| formula | space group | system | functional | result | experiment |
|---|---|---|---|---|---|
| Lu2SeS2 | Immm | - | perturbation theory (r2SCAN) | electronic contribution to the dielectric constant as entered in AMSET 6.0 | - |
| La6N5 | C2/m | - | r2SCAN+rVV10 | ΔEf -1.47 eV/atom | - |
| ordered HgTe0.25Se0.75 | R3m | - | r2SCAN+rVV10 | ΔEf -0.20 eV/atom | - |
| AgHg2GaS4 | I-42m | - | Boltzmann equation in r2SCAN+rVV10 | mean fractional phonon linewidth ⟨Γ/ω⟩ at T = 300 K from vdW-corrected r²SCAN 10.8 % | - |
| Sr3Zn4Al2 | C2/m | - | r2SCAN, from the Fermi surface | mean plasma frequency 3.29 eV | - |
| MgZr5Ru6(01-14) slab | P-3m1 | - | r²SCAN | work function φ 4.20 eV | - |
| YZr2N3 | P-3m1 | spin-orbit: if heavy | r²SCAN | electrical resistivity of a square nanowire 8 nm wide at 300 K (r2SCAN, with any SOC correction) 29.6 micro-ohm cm | - |
| Na2AgSb | Cmcm | - | AMSET without the carriers' screening of phonons (r2SCAN's bands fitted to HSE06's, with spin-orbit coupling) | electron mobility at 600 K (AMSET) 34 cm²/Vs; maximum n-type power factor at 600 K (AMSET) 18.3 μW/(cm K²); AMSET-predicted Seebeck coefficient α at 600 K for 10¹⁹ cm⁻³ electron doping -371 μV K⁻¹; peak n-type ZT at 600 K with an assumed lattice thermal conductivity 0.66; second-best-axis μn at 600 K computed with AMSET 34 cm²/Vs; Fröhlich scattering rate for electrons in the pristine material at 600 K 124.0 per ps | - |
| MgTi2O4 | Cmcm | - | r2SCAN+rVV10 | magnetic moment per atom 0.00 μB/atom | - |
| CaCu3Fe2Sb2O12 | Pn-3 | - | r2SCAN+rVV10, calibrated | ¹²¹Sb Mössbauer isomer shift 7.95 mm/s | - |
| Ho11Ni4Al9 | Cmmm | - | r²SCAN | ħω_p (r²SCAN) 2.60 eV; r2SCAN resistivity of a square wire of width 8 nm at 300 K 33.6 micro-ohm cm; r2SCAN electron-phonon resistivity at 77 K in the Ziman approximation 9.18 micro-ohm cm; Drude relaxation time at 300 K (r2SCAN) 13.3 fs; phonon-limited TCR at 300 K 0.360 % per K; maximum-to-minimum directional resistivity ratio from the r²SCAN functional 5.67 | - |
| Zn2Ge2AsP3 | C2 | - | strained cells' stresses (r2SCAN) | longitudinal elastic constant cl (input to AMSET) 150 GPa | - |
| Li2AgSn | F-43m | - | G₀W₀@r2SCAN | G0W0 electron lifetime at 2 eV 12.2 fs; inelastic mean free path of electrons at 2 eV from one-shot GW 5.5 nm; inelastic mean free path of electrons at 5 eV from one-shot GW 2.7 nm; hot-hole lifetime at 2 eV (G0W0) 4.0 fs; hole IMFP at 2 eV (G0W0) 2.5 nm | - |
| NiAs-type titanium(II) sulfide | - | - | LDA | magnetic moment per atom 0.00 μB/atom | - |
| SrCr3(P2O7)2 | P2_1/c | - | r2SCAN+U | bulk modulus B0 62 GPa | - |
| Y3Au4Ga7(100) slab | Immm | - | r²SCAN | work function φ 4.17 eV | - |
| delafossite copper gallium oxide | R-3m | - | r²SCAN | bulk modulus B0 175 GPa | bulk modulus 202 GPa (delafossite, powder) |
| MgHg2Se3 | Imm2 | - | HSE | lattice thermal conductivity κa at 300 K (Boltzmann transport, HSE06 hybrid functional) 1.58 W/(m·K); b-axis lattice thermal conductivity at 300 K (HSE06, phonon BTE) 0.89 W/(m·K); BTE-predicted c-direction phonon thermal conductivity κph at 300 K in HSE06 1.17 W/(m·K); thermal-conductivity-weighted median phonon mean free path at 300 K from HSE06 BTE calculations 50.7 nm; average isotopically pure lattice thermal conductivity at 300 K (BTE, HSE06) 1.22 W/(m·K); proportion of heat-carrying phonon scattering due to 4-phonon interactions at 300 K (Peierls-Boltzmann equation, HSE06 hybrid functional) 32.0 % | - |
| Hf2GaC(10-11) slab | P6_3/mmc | - | r2SCAN+rVV10 | surface energy 2.44 J/m^2 | - |
| Na2Sr3P4 | P2_1/c | - | r2SCAN+rVV10 | magnetic moment per atom 0.00 μB/atom | - |
| stannite-type silver zinc tin sulfide | - | - | HSEsol | computed electronic band gap 1.30 eV | - |
| ScMg2Ni | I4/mmm | - | r²SCAN | computed electronic band gap 0.00 eV | - |
| InAlN2 | Pna21 | - | DD-RSH-CAM with spin-orbit coupling | computed electronic band gap 3.18 eV | Al0.5In0.5N (alloy, wurtzite, P63mc): optical gap 2.56 eV (film, sputtered on sapphire, degenerate n-type 10^20-10^21 cm-3, Burstein-Moss shifted) |
| ordered Hf0.5Zr0.5 | P-6m2 | - | r²SCAN | cell volume per atom 22.9 Å^3/atom | - |
| TiRh3 | Pm-3m | - | r²SCAN | ρ 10.61 g/cm³; formation energy ΔEcp relative to the most competing phases -58 meV/atom; atomisation energy per atom 5.90 eV/atom; DOS at the Fermi level 0.83 per eV per atom | density 10.51 g/cm³ |
| Al5As3S3 | Cm | - | HSEsol | magnetic moment per atom 0.00 μB/atom | - |
| CdZnTeSe | R3m | - | r2SCAN+rVV10 | ρ 5.65 g/cm³; formation energy ΔEcp relative to the most competing phases 32 meV/atom; atomisation energy per atom 2.70 eV/atom | - |
| Ca2Au7Al3 | P2/m | - | anisotropic Eliashberg theory in r2SCAN | r2SCAN superconducting critical temperature from the anisotropic Eliashberg equations 2.7 K | - |
| ZrSn2O6 | P-31m | - | PBE0 | Eg^PBE0 5.74 eV | - |
| calcium metavanadate | C2/m | - | r²SCAN | ε∞ (r2SCAN) 3.74 | - |
| InIrO4 | P2_1/c | - | r2SCANh | magnetic moment per atom 0.00 μB/atom | - |
| Sc3S4 | Cmmm | - | r²SCAN | ΔEf -2.21 eV/atom | - |